DFT results

Compound, Space group, System, Method, Remark, Result, experimental value
tetragonal Pb2Mg2Sr, I4/mmm, -, HISS, without LO-TO splitting, highest zone-center phonon frequency 277 cm⁻¹, -
Sr2AgMg, Amm2, -, HSE06, doubtful: it relaxed to a cell whose proportions differ from the given one's by over 8%, formation energy -0.14 eV per atom, -
hexagonal AlZnNiZr, P-6m2, -, PBEsol, -, lowest optical phonon at the zone centre (negative if imaginary) 123.4 cm⁻¹; resistivity from phonons at 300 K (in the basal plane) 34.19 μΩ cm; resistivity from phonons at 300 K (along c) 43.07 μΩ cm; electron-phonon coupling constant λ 0.239; electrons' mean free path at 300 K 8.083 nm, -
10H-SiC, P3m1, pressure: 12 GPa, Tersoff (force field), -, volume 9.9 Å³ per atom, SiC (P3m1) at ambient pressure: volume 10.34 Å³/atom (diffraction)
trigonal Ga3InN2As2, P3m1, -, HSE06, -, computed band gap 0.00 eV, -
triclinic Ru3As7P5, P1, +3% uniaxial deformation along [010], PBE0, -, computed smallest direct gap 2.377 eV, -
tetragonal Zr2N, I41/amd, -, HSE06, doubtful: it includes the strain energy of another functional's geometry, energy relative to the P42/mnm structure 0.98 meV/atom, -
cubic AlCoVLi, F-43m, "+2.4% equibiaxial strain in (001), other strain components zero", PBEsol, -, computed smallest direct gap 0.805 eV, -
tetragonal Al4TiAg3, P4/mmm, same cell size and shape as Ag3CoAl4, optB86b-vdW+SOC, -, density of states within about 0.2 eV of the Fermi level 0.310 states/eV per atom, -
tetragonal Mo3TaNb2, P4mm, -, HSE06, -, elastic constant C33 374.2 GPa; elastic constant C44 55.70 GPa; Poisson's ratio (Hill average) 0.346; longitudinal speed of sound in a polycrystal 5.575 km/s; transverse speed of sound in a polycrystal 2.708 km/s; elastic Debye temperature 355.6 K, -
triclinic Hg2Ag2P2Se5S3, P1, -, r2SCAN, -, density 5.699 g/cm³; mean distance to the nearest neighbour 2.272 Å; lattice constant a 6.494 Å; lattice constant b 6.681 Å; lattice constant c 7.857 Å; mean distance from S to its nearest neighbour 2.055 Å, -
hexagonal Al2Cu4HfY, P-6m2, -, HSE06, -, volume 16.4 Å³ per atom, -
rhombohedral Sn2Te3, R-3m, -, r2SCAN, -, computed band gap 0.00 eV, -
tetragonal GaTlLi2Te4, I-4, -, PBEsol, -, computed smallest direct gap 1.074 eV, -
L10 PdNi, P4/mmm, -, HISS, doubtful: it relaxed to a cell whose proportions differ from the given one's by over 8%, density of states within about 0.2 eV of the Fermi level 0.342 states/eV per atom; spin polarisation near the Fermi level -51.53 %; largest spin moment on one atom 1.496 μB, -
Sr2ZnGa3Al4, P-4m2, -, PET-OMAD-S (machine-learned potential), -, lowest optical phonon at the zone centre (negative if imaginary) 35.92 cm⁻¹, -
monoclinic Bi2In6SbTe2Se, Cm, -, PBEsol, -, density of states within about 0.4 eV of the Fermi level 0.395 states/eV per atom; highest zone-centre vibration of the computed cell 139.9 cm⁻¹, -
tetragonal Al4CuCo3, P4/mmm, -, SevenNet-0 (machine-learned potential), -, volume 12.1 Å³ per atom, -
tetragonal Zn4HfSc3, P4/mmm, -, HSE06, -, formation energy -0.34 eV per atom, -
rhombohedral AlCdF6, R-3, -, r2SCAN, -, density of states within about 0.2 eV of the Fermi level 1.213 states/eV per atom, -
AlNbO4, F-43m, -, PET-MAD-S 1.6 (machine-learned potential), -, volume 23.5 Å³ per atom, -
Y6AlGaSe4, C2/m, +1% biaxial strain in the (001) plane, LDA, -, computed band gap 0.00 eV, -
rhombohedral AuPd2RhMg4, R-3m, -2% uniaxial deformation along [0001], HISS+SOC, -, "density of states within about 0.2 eV of the Fermi level 0.350 states/eV per atom; energy relative to the unstrained cell 3.587 meV/atom; uniaxial stress, positive in tension -3.527 GPa", -
trigonal Al2InSbAs2, P3m1, -, PET-OMAD-S (machine-learned potential), -, elastic constant C44 24.93 GPa; Poisson's ratio (Hill average) 0.281; Vickers hardness (empirical estimate) 4.313 GPa; longitudinal speed of sound in a polycrystal 4.535 km/s; transverse speed of sound in a polycrystal 2.502 km/s; elastic Debye temperature 277.7 K, -
monoclinic Ba2SrBr5Cl, Cm, -, B1WC, -, computed band gap 5.57 eV, -
orthorhombic Be2SeS, Cmmm, -, WC, -, volume 16.3 Å³ per atom, -
rhombohedral Ti2GeO, R3m, -, LDA+U, -, computed band gap 0.00 eV, -
orthorhombic W2HfC2, Immm, -, HSE06, -, formation energy -0.31 eV per atom, -
hexagonal LuCaNaH6, P-6, pressure: 10 GPa, HSE06, -, computed smallest direct gap 4.824 eV, -
tetragonal CuLaN, P42/mmc, -, PBEsol, -, formation energy -0.68 eV per atom, -
VSnS2Se2, P-3m1, +1% biaxial strain in the (0001) plane, HSEsol, -, largest spin moment on one atom 1.423 μB, -
chalcopyrite CuBS2, -, under biaxial strain of +0.75% in the (100) plane, r2SCAN, -, volume 14.2 Å³ per atom, -